DFT results

When Cd incorporated on the W sublattice in tetragonal O3W in P4/ncc (site fraction 1/8) is calculated with HSE06 (remark: doubtful: the moment doesn't fit the electron count, so bands are partly filled on this k-mesh), the calculated widest band gap in the vicinity of the Fermi level is 1.085 eV, the calculated energy gap between occupied and unoccupied states is 0.000 eV, the net spin magnetic moment per cell is 1 μB and the largest single-site spin moment (m_max) is 1.036 μB. Experimentally, undoped O3W (P21/c) has a band gap of 2.7 eV (indirect).
When KSe4TeTl in Cm is calculated with optB88-vdW, the calculated widest band gap in the vicinity of the Fermi level is 0.606 eV and the calculated energy gap between occupied and unoccupied states is 0.606 eV.
When Zr substituting for In in ZnInAlTe4 in I-4 (1 in 5) is calculated with r²SCAN+D3(BJ), the calculated widest band gap in the vicinity of the Fermi level is 1.177 eV and the calculated energy gap between occupied and unoccupied states is 0.458 eV.
We ran HSE06 on a neutral P-site vacancy (4-fold site) in AlBP2 in Pmn21 (periodic cell with 32 atoms) and found that its calculated widest band gap in the vicinity of the Fermi level is 0.555 eV, its calculated energy gap between occupied and unoccupied states is 0.510 eV, its net spin magnetic moment per cell is 1 μB and its largest single-site spin moment (m_max) is 0.284 μB.
When Cl substituting for F (site 1 of 2) in In2ZrF6 in C2/m (1 in 18) is calculated with r2SCAN, the calculated widest band gap in the vicinity of the Fermi level is 3.003 eV and the calculated energy gap between occupied and unoccupied states is 3.003 eV.
We ran HSE06 on Ca incorporated on the Mg sublattice in HfMgN2 in I41/amd (Ca doping level: 25%) and found that its calculated widest band gap in the vicinity of the Fermi level is 1.547 eV and its calculated energy gap between occupied and unoccupied states is 1.547 eV.
We ran HSE06 on Br incorporated on the Te sublattice in Cd2Hg2Se3Te in R3m (site fraction 1/4) and found that its calculated widest band gap in the vicinity of the Fermi level is 0.264 eV and its calculated energy gap between occupied and unoccupied states is 0.000 eV.
We ran r2SCAN on Ga substituting for Al in Rb6AlSb3 in P21/m (1 in 4) and found that its calculated widest band gap in the vicinity of the Fermi level is 0.694 eV and its calculated energy gap between occupied and unoccupied states is 0.694 eV.
When Nb3Sb2Te5 in I-43m is calculated with r²SCAN+D3(BJ)-ATM, the calculated widest band gap in the vicinity of the Fermi level is 1.064 eV and the calculated energy gap between occupied and unoccupied states is 1.064 eV.
We ran TASK on Al3InN3P in Pm and found that its calculated widest band gap in the vicinity of the Fermi level is 0.823 eV and its calculated energy gap between occupied and unoccupied states is 0.823 eV.
We ran PBE0 on a neutral Ga vacancy in GaAl3P2As2 in R3m (32-atom cell) (remark: doubtful: the moment doesn't fit the electron count, so bands are partly filled on this k-mesh) and found that its calculated widest band gap in the vicinity of the Fermi level is 1.116 eV, its calculated energy gap between occupied and unoccupied states is 0.000 eV, its net spin magnetic moment per cell is 1.5 μB and its largest single-site spin moment (m_max) is 0.320 μB.
We ran HSE06 on Fe incorporated on the Mn sublattice in FH4MnO5P in P-1 (site fraction 1/4) and found that its calculated widest band gap in the vicinity of the Fermi level is 4.103 eV, its calculated energy gap between occupied and unoccupied states is 4.103 eV, its net spin magnetic moment per cell is 19 μB and its largest single-site spin moment (m_max) is 4.462 μB.
When Al substituting for Po in Cs2PoBr6 in Fm-3m (1 in 4) is calculated with PBEsol, the calculated widest band gap in the vicinity of the Fermi level is 2.223 eV and the calculated energy gap between occupied and unoccupied states is 0.000 eV.
We ran HSE06 on Tl substituting for In in Na3Ca3InP4 in P63mc (1 in 4) and found that its calculated widest band gap in the vicinity of the Fermi level is 1.512 eV and its calculated energy gap between occupied and unoccupied states is 1.512 eV.
We ran vdW-DF-C09 on FePtSb2Ti2 in Fdd2 and found that its calculated widest band gap in the vicinity of the Fermi level is 0.847 eV and its calculated energy gap between occupied and unoccupied states is 0.847 eV.
We ran PBEsol on Mg incorporated on the Bi sublattice in Bi2O6Sr in P-31m (site fraction 1/6) (remark: doubtful) and found that its calculated widest band gap in the vicinity of the Fermi level is 0.673 eV. When undoped Bi2O6Sr (P-31m) is measured, the optical gap is 2.0 eV (diffuse reflectance).
We ran DD-RSH-CAM on Sn incorporated on the Ga sublattice (site 3 of 7) in Ga7InSe5Te3 in P3m1 (site fraction 1/21) and found that its calculated widest band gap in the vicinity of the Fermi level is 0.779 eV and its largest single-site spin moment (m_max) is 0.123 μB.
We ran r2SCAN on Al3As4In3Sb2 in Cm and found that its calculated widest band gap in the vicinity of the Fermi level is 0.382 eV and its calculated energy gap between occupied and unoccupied states is 0.382 eV.
We ran HSE06 on a neutral Sr vacancy in rock-salt SrS in Fm-3m (32-atom cell) and found that its calculated widest band gap in the vicinity of the Fermi level is 3.258 eV, its calculated energy gap between occupied and unoccupied states is 0.000 eV, its net spin magnetic moment per cell is 2 μB and its largest single-site spin moment (m_max) is 0.172 μB. When undoped SrS (Fm-3m) is measured, the band gap is 4.1 eV.
When Ir incorporated on the Ru sublattice in Ca2LaO6Ru in R-3 (site fraction 1/4) is calculated with B1WC (remark: doubtful), the calculated widest band gap in the vicinity of the Fermi level is 0.664 eV.
When Al2In3N5 in R-3m is calculated with DD-r²SCANH, the calculated widest band gap in the vicinity of the Fermi level is 2.872 eV and the calculated energy gap between occupied and unoccupied states is 2.872 eV. Measurements on Al0.40In0.60N (alloy, P63mc) find an optical gap of 2.3 eV (film, 298 K, apparent gap, high residual carrier concentration, optical transmittance).
When BaO4Sc2 in I41/amd is calculated with LC-ωPBE, the calculated widest band gap in the vicinity of the Fermi level is 10.31 eV and the calculated energy gap between occupied and unoccupied states is 10.31 eV.
We ran HSE06 on AsLiSSe in Pm and found that its calculated widest band gap in the vicinity of the Fermi level is 0.538 eV and its calculated energy gap between occupied and unoccupied states is 0.538 eV.
We ran HSE06 on F substituting for O in Cs4RhO4 in I4/m (1 in 16) (remark: not the ground state) and found that its calculated widest band gap in the vicinity of the Fermi level is 1.663 eV, its calculated energy gap between occupied and unoccupied states is 1.663 eV and its largest single-site spin moment (m_max) is 1.546 μB.
When AlBa2O6Ru in Fm-3m is calculated with HSE06 (remark: not the ground state), the calculated widest band gap in the vicinity of the Fermi level is 1.834 eV, the calculated energy gap between occupied and unoccupied states is 1.834 eV and the largest single-site spin moment (m_max) is 2.030 μB.
We ran vdW-DF2 on OTl2 in R-3m and found that its calculated widest band gap in the vicinity of the Fermi level is 0.637 eV and its calculated energy gap between occupied and unoccupied states is 0.637 eV.
We ran HSE06 on S incorporated on the As sublattice (site 2 of 2) in As3In5P2 in F222 (site fraction 1/9) and found that its calculated widest band gap in the vicinity of the Fermi level is 0.635 eV and its calculated energy gap between occupied and unoccupied states is 0.000 eV. As measured, As3In5P2 (alloy, F-43m) has a band gap of 0.79 eV (film, 77 K, photoluminescence).
When Br substituting for C in Al4CO4 in Cmc21 (1 in 6) is calculated with HSE06, the calculated widest band gap in the vicinity of the Fermi level is 2.117 eV, the calculated energy gap between occupied and unoccupied states is 1.944 eV, the net spin magnetic moment per cell is 1 μB and the largest single-site spin moment (m_max) is 0.085 μB.
We ran HISS on H2O2Sr in Pnma and found that its calculated widest band gap in the vicinity of the Fermi level is 6.795 eV and its calculated energy gap between occupied and unoccupied states is 6.795 eV.
We ran HSE06 on Ti incorporated on the Ge sublattice in GeSb2Te4 in R3m (site fraction 1/7) and found that its calculated widest band gap in the vicinity of the Fermi level is 0.454 eV, its net spin magnetic moment per cell is 2 μB and its largest single-site spin moment (m_max) is 1.009 μB.
When InAlP2 in Pmm2 is calculated with HSE06, the calculated widest band gap in the vicinity of the Fermi level is 2.192 eV and the calculated energy gap between occupied and unoccupied states is 2.192 eV. When Al0.5In0.5P (alloy, F-43m) is measured, the smallest direct gap is 2.69 eV (film, 5 K).
We ran MS0 on neutral antisite K on the Au sublattice in As2Au3K3 in R-3m (periodic cell with 32 atoms) and found that its calculated widest band gap in the vicinity of the Fermi level is 0.401 eV and its calculated energy gap between occupied and unoccupied states is 0.401 eV.